Simulation summary

* TaNbN in P31m, neutral O interstitial, 27-atom cell: r2SCAN density of states within about 0.4 eV of the Fermi energy 0.386 states/eV per atom
* YNbO4 in P2/c, (001) surface, 7.9 Å film: HSE06@PBE calculated lowest direct band-gap energy E_dir 5.711 eV; vs experimental value: bulk YNbO4 (C2/c): optical gap 4.4 eV (luminescence excitation spectrum)
* ordered W0.5Mo0.5S2 in P-6m2, neutral S monovacancy (next to 3 Mo), 24-atom host supercell: PBE+D3(BJ) average nearest-neighbor outward relaxation at the defect site -0.026 angstrom, maximum host-atom displacement 0.038 angstrom
* zinc-blende InP in F-43m: WC CBM effective mass 0.04 m₀; vs experimental value: electron mass 0.078 m_e (298 K)
* W2GeSi3 in Pm, neutral Si-on-W antisite (next to 2 Ge and 8 Si), 24-atom cell: PBEsol average nearest-neighbor outward relaxation at the defect site 0.022 angstrom, maximum host-atom displacement 0.187 angstrom
* tetragonal PbTiO3: r2SCAN atomic volume 13.2 Å3/atom; vs experimental value: volume 12.68 Å³/atom (298 K, diffraction)
* ordered In0.25Ga0.25Al0.5N in Pm: PBE atomic volume 12.2 Å3/atom
* ScAgGe (10-10) surface in P-62m, t_film = 15.7 Å: r2SCAN vacuum work function 4.16 eV
* SiO2 in P1, neutral O monovacancy (site 7 of 8), Si-rich limit, 24-atom supercell: r2SCAN defect formation enthalpy ΔHf 1.50 eV
* LaMnSi2 (001) surface in Cmcm, t_film = 10.0 Å: PET-OMat-S (machine-learned potential) γ_surf 1.28 J m-2
* WMo3 in R-3m, neutral Mo-on-W antisite, 32-atom cell: PBEsol average nearest-neighbor outward relaxation at the defect site -0.003 angstrom, maximum host-atom displacement 0.004 angstrom
* boehmite (HAlO2) in Cmc21, neutral Al monovacancy, 32-atom supercell, elemental reference states: r²SCAN+D4 (remark: doubtful: it includes the strain energy of another functional's geometry) defect formation enthalpy ΔHf 13.63 eV
* ordered ZrSe1.5S0.5 in P21: r²SCAN+D3(BJ) hole eff. mass (directional harmonic avg.) 0.429 m₀, ΔE_mix vs. P21/c ZrS2 and P21/c ZrSe2 12.47 meV per atom
* Cd3Ga2SnO8 in Cm: SevenNet-0+D3(BJ) (machine-learned potential) incompressibility 141 GPa
* Se in P3121, Bi on a lattice site, 1 of 27 replaced: PET-OMat-S+D3(BJ) (machine-learned potential) substitutional energy -0.02 eV
* CoPt2Cu in Pmmm, Pd substituting for Pt, 6.25% Pd: PBEsol density of states within about 0.4 eV of the Fermi energy 0.950 states/eV per atom, degree of spin polarisation around EF -48.82 %, total spin moment ms of the cell 21.32 μ_B, largest local spin magnetic moment μ_spin 2.010 μ_B